First-principles data

r2SCAN meta-GGA predicts that CaLa₂RhO₆ (calcium lanthanum rhodium oxide) [R-3, No. 148] ((0001)-plane biaxial strain: -0.75%) has a V/N of 13.5 Å³ per atom.

evGW0@PBEsol gives Sn2SeTe [Pmn21] a calculated direct gap Eg,dir of 1.029 eV.

PET-OMAD-S (machine-learned potential) gives Ti₄P₅ (titanium phosphide) [I4/m, No. 87] (remark: without LO-TO splitting) a highest optical phonon frequency at Γ of 386 1/cm.

DFT (PBEsol) gives GdNiSn4Ge2 [R-3m] a total magnetic moment per atom of 0.87 μB per atom.

PET-OMAD-S (machine-learned potential) predicts that In3Ga3P2As4 [P3m1] (+0.8% biaxial strain in the (11-20) plane) has a V/N of 24.8 Å³ per atom.

EAM (force field) gives the Co-Pb compound Co₇Pb [I4/mmm, No. 139] (remark: without LO-TO splitting) a highest optical phonon frequency at Γ of 273 1/cm.

EAM (force field) gives AgCo4 [I4/m] (+3% biaxial strain in the (001) plane, other dimensions held) an E_strain of 21.81 meV atom⁻¹ and an average in-plane stress (tensile positive) of 8.836 GPa.

mTASK predicts that Ta3ReS6Se2 [Imm2] has a calculated band gap of 0.00 eV.

Experimentally, ZrGeO4 (I41/a) has a highest zone-centre phonon of 802 cm⁻¹ (powder, Raman spectroscopy). SevenNet-l3i5+D3(BJ) (machine-learned potential) gives ZrGeO₄ [I-4m2, No. 119] (remark: without LO-TO splitting) a highest optical phonon frequency at Γ of 700 1/cm.

PBEsol+DMFT gives Mn3Fe2Co2 [Fmmm] (at 1.5 GPa) a largest paramagnetic-state d-shell local moment at long times of 3.293 Bohr magnetons and a largest unscreened (instantaneous) d-shell local moment of 3.523 Bohr magnetons.

HISS+SOC gives CsRbPdC2 [P3m1] a C33 of 207.0 GPa, a C44 of 4.73 GPa and a Voigt-Reuss-Hill Poisson ratio ν_VRH of 0.322.

r2SCAN meta-GGA gives Li₂Ti₇Nb₆O₃₀ (lithium titanium niobium oxide) [P3, No. 143] (-3% uniaxial strain parallel to [1-100]) a calculated band gap of 2.93 eV.

PBEsol+DMFT predicts that the Co-Mn-Ga compound Co₂MnGa [P4/mmm, No. 123] (ordered, space group P4/mmm, 67% unlike pairs) has a largest paramagnetic-state d-shell local moment at long times of 3.400 Bohr magnetons and a largest unscreened (instantaneous) d-shell local moment of 3.589 Bohr magnetons.

In experiments on unstrained ZnSnAs2 (I-42d), the volume is 25.04 Å³/atom (diffraction). HSE06 hybrid DFT predicts that chalcopyrite ZnSnAs₂ ((001)-plane biaxial strain: +0.75%) has a V/N of 25.7 Å³ per atom.

HSE06 hybrid DFT gives Tl4MnSnF12 [R-3m] (at 6 GPa) a calculated band gap of 2.51 eV.

DFT (PBEsol) gives ordered In₀.₂₅Al₀.₅Ga₀.₂₅Sb₀.₇₅As₀.₂₅ [Pm, No. 6] ((001)-plane biaxial strain: +1%) a calculated band gap of 0.00 eV.

r2SCAN meta-GGA predicts that Cu₂SiSe₃ [P2₁/c, No. 14] ((001)-plane biaxial strain: +0.75%) (remark: doubtful: the k-points may have missed a band edge, or a crossing of bands) has an average electron effective mass of 0.17 m₀.

r2SCAN meta-GGA gives ZrMoSiC₃ [P3m1, No. 156] a mass per unit volume of 5.277 g/cm3, a ⟨dNN⟩ of 1.990 Å, a unit cell dimension a of 3.377 Å, a unit cell dimension c of 16.01 Å and an average Zr-site bond length (4 nearest neighbors) of 2.154 Å.

HSE06 hybrid DFT gives the Mg-Nb-Ru-Al compound MgNbRuAl [F-43m, No. 216] a calculated direct gap Eg,dir of 1.683 eV.

PET-OMat-S (machine-learned potential) predicts that Sc3CoAg2 [P4/mmm] (+1.5% biaxial strain in the (001) plane) has an E_strain of 2.123 meV atom⁻¹ and an average in-plane stress (tensile positive) of 1.253 GPa.

DFT-LDA predicts that ordered HgGeP₀.₅As₁.₅ [C2, No. 5] (remark: doubtful: it includes the strain energy of another functional's geometry) has an E_f of -0.03 eV per atom.

r2SCAN meta-GGA gives ordered In₀.₂₅Sc₀.₇₅N [R3m, No. 160] a unit cell dimension a of 3.482 Å, a unit cell dimension c of 33.88 Å, a mass per unit volume of 4.282 g/cm3, a ⟨dNN⟩ of 2.113 Å, a shortest center-to-vertex distance in the N coordination polyhedron of 2.094 Å and a longest N–neighbour distance in the first coordination sphere of 2.175 Å.

DFT (PBEsol) gives UPS [I4/mmm, No. 139] an E_f of -1.20 eV per atom.

mBJ predicts that LaSc₃O₆ (lanthanum scandium oxide) [Imm2, No. 44] ((010)-plane biaxial strain: -0.5%) has a calculated direct gap Eg,dir of 4.446 eV.

DFT (PBEsol) gives BaCu₂TiS₄ (barium copper titanium sulfide) [I222, No. 23] (at a pressure of 1.5 GPa) an average electron effective mass of 0.51 m₀.

DFT-LDA gives Pt₂CoPdNi₄Si₄ [Fmm2, No. 42] a density of states N(E) averaged over approximately EF ± 0.4 eV of 0.400 states/eV per atom.

DFT (PBEsol) gives Sc₂MnGeO₆ [R3, No. 146] an E_f of -2.56 eV per atom.

r2SCAN+D3(BJ) gives VReSe₃Te [Pm, No. 6] ((001)-plane biaxial strain: -2%) a longest Se–neighbour distance in the first coordination sphere of 2.595 Å and a lattice strain perpendicular to the (001) planes of 2.501 %.

Measurements on unstrained SiO2 (P3121) find a volume of 12.62 Å³/atom (diffraction). non-SCC DFTB (tight binding) predicts that beta-cristobalite SiO₂ [I-42d, No. 122] ((100)-plane biaxial strain: -1.2%) has a V/N of 13.7 Å³ per atom.

r2SCAN meta-GGA predicts that the Pt-Ni-Ga compound PtNi₂Ga [I-4m2, No. 119] has a unit cell dimension a of 3.757 Å, a unit cell dimension c of 7.071 Å, a mass per unit volume of 12.72 g/cm3, a ⟨dNN⟩ of 2.579 Å, a shortest center-to-vertex distance in the Ga coordination polyhedron of 2.579 Å and a longest Ga–neighbour distance in the first coordination sphere of 2.657 Å.

Experimentally, C6Al2Cl10N2S4 (P-1) has a = 7.202, b = 7.229, c = 11.284 Å (293 K, X-ray diffraction, on the paper's own axes). r2SCAN+D3(BJ) gives C₆Al₂Cl₁₀N₂S₄ [P-1, No. 2] (at a pressure of 1 GPa) a unit cell dimension a of 6.791 Å, a unit cell dimension b of 7.023 Å, a unit cell dimension c of 11.32 Å, a mass per unit volume of 2.151 g/cm3, a ⟨dNN⟩ of 1.759 Å and a shortest center-to-vertex distance in the N coordination polyhedron of 1.339 Å.

HSE06 hybrid DFT gives Ni5Cu3 [Cmmm] (remark: doubtful: it relaxed to a cell whose proportions differ from the given one's by over 8%) an E_f of -0.01 eV per atom.